Simulation summary

- monoclinic indium monoselenide: PBE+D3(BJ) bulk modulus K 33 GPa; vs expt.: bulk modulus 44 GPa (equation-of-state fit)
- ZnSiN2 (zinc silicon nitride) in R3m: GGA-PBEsol bulk modulus K 185 GPa
- HfNbCN in P4/mmm: PET-OMat-S (machine-learned potential) bulk modulus K 262 GPa
- VSiC2 in P63mc: PET-OMat-S (machine-learned potential) bulk modulus K 191 GPa
- B2 TiRu: DFT-LDA bulk modulus K 249 GPa
- TaCo3 in Pm-3m, at the lattice parameters of TaRu3: GGA-PBE bulk modulus K 80 GPa
- fcc titanium: r²SCAN bulk modulus K 112 GPa; vs expt.: Ti (P63/mmc): bulk modulus 106.4 GPa (300 K)
- Sn6O in P-31m: SevenNet-0 (machine-learned potential) bulk modulus K 67 GPa
- TiSiO4 in Cmmm: SevenNet-l3i5 (machine-learned potential) bulk modulus K 222 GPa
- face-centered cubic ruthenium, at 4 GPa: GGA-PBE bulk modulus K 330 GPa; vs expt.: Ru (P63/mmc) at ambient pressure: bulk modulus 316 GPa
- rutile MgF2 in P42/mnm: r²SCAN bulk modulus K 109 GPa; vs expt.: bulk modulus 99.1 GPa
- CoPd2Fe in Cm: MACE-MPA-0 (machine-learned potential) bulk modulus K 158 GPa
- Al4SbAs3 in P-43m: GGA-PBEsol bulk modulus K 67 GPa
- wurtzite InSb in P63mc: GGA-PBEsol bulk modulus K 43 GPa; vs expt.: InSb (zincblende, F-43m): bulk modulus 47 GPa
- Ge (germanium) in P43212: vdW-DF-cx bulk modulus K 63 GPa; vs expt.: bulk modulus 76 GPa (Ge-III, st12, pressure derivative fixed at 5, compression)
- Zn6S5Te in P3m1: SevenNet-l3i5 (machine-learned potential) bulk modulus K 63 GPa